Simulation summary

formula; space group; case; method; remark; result; measured
tellurium dioxide; P-421m, no. 113; -; SevenNet-l3i5+D3(BJ) (machine-learned potential); doubtful: it relaxed to a cell whose proportions differ from the given one's by over 8%; volume per atom 16.3 Å³/atom; TeO2 (P41212): volume 14.66 Å³/atom (diffraction)
Ti4TaCrB4; P3m1, no. 156; -; r2SCAN; -; calculated band gap 0.00 eV; -
Mg2Sc6O; Fm-3m; -1.2% biaxial strain in the (001) plane; BEEF-vdW; -; "density of states within about 0.2 eV of the Fermi energy 1.077 states/eV per atom; E_strain 2.069 meV per atom; mean in-plane stress (negative in compression) -1.309 GPa"; -
magnesium metasilicate post-perovskite; -; -; HSE06; -; "calculated min. direct gap 7.100 eV; median energy of optical excitations 15.75 eV"; MgSiO3 (enstatite, Pbca): band gap 8.8 eV (300 K, normal-incidence specular reflectance)
AuAg; I41/amd, no. 141; initial structure Fddd; PET-OMat-S (machine-learned potential); -; volume per atom 17.8 Å³/atom; -
MgBe2Zn2S5; R3m, no. 160; R3m-ordered, unlike-pair fraction 10%; PBEsol; -; energy relative to the R3m ordering with 20% unlike pairs -3.566 meV per atom; -
ZnWO4; C2/c; -; r2SCAN+rVV10; -; heat of formation -2.12 eV per atom; ZnWO4 (P2/c): formation enthalpy -1231 kJ/mol (298 K, Kubaschewski's thermochemical tables)
Zr5Au3; P4/mmm, no. 123; -; PBEsol; -; "c33 156.6 GPa; c44 64.65 GPa; ν (Hill average) 0.368; longitudinal wave velocity of the polycrystalline aggregate 4.171 km s⁻¹; v_t (polycrystal) 1.905 km s⁻¹; Debye temperature (elastic) 234.9 K"; -
TaCoSn; P-62m; -; r2SCAN; doubtful: the average over energy may be far from the value at the Fermi level itself, and can even change the other way; density of states within about 0.2 eV of the Fermi energy 0.599 states/eV per atom; -
Ca3LaNP2; Immm, no. 71; -; MACE-MPA-0+D3(BJ) (machine-learned potential); -; frequency of the lowest Γ-point optical mode (negative values denote imaginary frequencies) 30.70 1/cm; -
AlGa3S4I4; Cm, no. 8; -; r2SCAN; doubtful; m_e* 0.42 mₑ; -
ZrTi2Pt3Si3; P3m1, no. 156; +2% equibiaxial strain in (0001); r2SCAN; -; m_e* 0.54 mₑ; -
Mg2CuAlTe4; I-42m; -; vdW-DF; -; "hole conductivity effective mass (directional harmonic mean) 0.541 mₑ; Voigt–Reuss–Hill shear modulus 15.96 GPa; aggregate Young's modulus Y (VRH) 41.71 GPa; c11 47.77 GPa; c12 28.32 GPa"; -
Ta2Nb4As3Bi3; Cm, no. 8; -3% equibiaxial strain in (100); r2SCAN; -; "lattice parameter a 13.27 Å; cell parameter along the b axis 3.500 Å; unit-cell parameter c 10.56 Å; mass density 11.13 g/cm3; avg. NN distance r_NN 2.656 Å; d_min(Nb–first shell) 2.591 Å"; -
Sc6CuTeSe; P-62c, no. 190; -; r2SCAN+SOC; -; heat of formation -0.76 eV per atom; -
Ni3AgSb2Bi; Cm, no. 8; -; r2SCAN; -; "d_min(Ag–first shell) 2.678 Å; largest Ag–ligand distance in the first coordination shell 3.346 Å"; -
C26H12Br4GaS14; P21/m, no. 11; +1.6% equibiaxial strain in (001); LDA; -; density of states within about 0.4 eV of the Fermi energy 0.061 states/eV per atom; -
Ti2Ir; I4/mcm, no. 140; -; PBEsol; -; volume per atom 16.5 Å³/atom; -
GaCuS2; R-3m, no. 166; -; HSE06; -; heat of formation -0.50 eV per atom; -
brannerite-type ZnV2O6; C2/m; -2% uniaxial strain along [001]; HSE06; doubtful; m_e* 1.51 mₑ; -
CaPbSn2O6; Pmm2; at 6 GPa; r2SCAN; -; "lattice parameter a 4.000 Å; cell parameter along the b axis 8.020 Å; unit-cell parameter c 4.055 Å; mass density 7.414 g/cm3; avg. NN distance r_NN 2.104 Å; d_min(O–first shell) 1.985 Å"; -
CrFe5Ni; R3m, no. 160; -; MACE-MPA-0 (machine-learned potential); -; volume per atom 11.6 Å³/atom; -
Rb2SiSb2; Ibam, no. 72; +0.5% equibiaxial strain in (010); SOGGA; -; volume per atom 38.1 Å³/atom; -
V2Pd; Cmcm, no. 63; -; BEEF-vdW; -; volume per atom 14.1 Å³/atom; -
CsAuSe2; P4/mbm; -; r2SCAN; -; volume per atom 33.0 Å³/atom; -
Pb4SnS4Te; I4mm, no. 107; -; HSE06; -; calculated band gap 0.88 eV; -
fluorite-type MgF2; Fm-3m; -; GAM; -; volume per atom 10.4 Å³/atom; MgF2 (P42/mnm): volume 10.73 Å³/atom (diffraction)
ZrHfCu; I4mm, no. 107; -; PBEsol; -; heat of formation -0.16 eV per atom; -
Ti3C2; P-3m1, no. 164; -; HSE06; -; "density of states within about 0.2 eV of the Fermi energy 0.508 states/eV per atom; Voigt–Reuss–Hill shear modulus 53.98 GPa; aggregate Young's modulus Y (VRH) 146.5 GPa; c11 385.0 GPa; c12 127.5 GPa; c13 69.90 GPa"; -
θ-MnN; I4/mmm; -; PBEsol+DMFT; -; "largest local d moment surviving at long times in the paramagnet 3.716 Bohr magnetons; maximum instantaneous local moment of a d shell 3.891 Bohr magnetons"; -
V3InN; Pm-3m; -; MS2; doubtful: it includes the strain energy of another functional's geometry; heat of formation -0.49 eV per atom; -
Cu2Ge2PBi3; C2, no. 5; -; HSE06; -; density of states within about 0.2 eV of the Fermi energy 0.111 states/eV per atom; -